Simulation summary

monoclinic HfO2 (+2.4% uniaxial strain along [010], other dimensions held) was studied in GGA-PBE, where its calculated E_gap equals 4.02 eV. When unstrained HfO2 (monoclinic, P21/c) is measured, the band gap is 6.0 eV (approximate).
ZrO2 in P42/nmc (+2% uniaxial strain along [100]) was studied in revPBE, where its cell volume per atom equals 11.9 Å^3/atom. As measured, unstrained ZrO2 (P42/nmc) has a volume of 11.13 Å³/atom (diffraction).